Computed values

Formula, Symmetry, Case, expt., Functional, Remark, Volume [Å3/atom]
Ag2AlGaO4, R-3m, -, -, r2SCAN+D3(BJ)-ATM, -, 11
Ti2WS2Se4, P3m1, -, -, r2SCAN+D3(BJ), -, 21
Ca2SnS2Se2, I4/mmm, -, -, PET-OMat-S (machine-learned potential), -, 27
MnO, Cm, at 6 GPa, MnO (Fm-3m) at ambient pressure: volume = 10.98 Å³/atom (diffraction), PET-OMat-S (machine-learned potential), doubtful: it relaxed to a cell whose proportions differ from the given one's by over 8%, 14
Cu2ZnSi2, C2/m, -1% equibiaxial strain in (001), -, MACE-MPA-0 (machine-learned potential), -, 15
Cs2YbBrCl3, Cmme, -, -, r2SCAN meta-GGA, -, 37
NbRu3, I4/mmm, -, -, DFT-LDA, -, 14
Sr2ScTaO6, P4/mmm, -, -, SevenNet-0+D3(BJ) (machine-learned potential), -, 13
Hf4InC2Sb, P-6m2, at p = 7.5 GPa, -, SevenNet-l3i5 (machine-learned potential), -, 17
SrCaSb, I4/mmm, -, -, DFT (PBEsol), -, 33
ZrNbO4, Pmmm, -, -, SevenNet-0 (machine-learned potential), -, 13
Co7Ir, P-6m2, -, -, r2SCAN meta-GGA, -, 11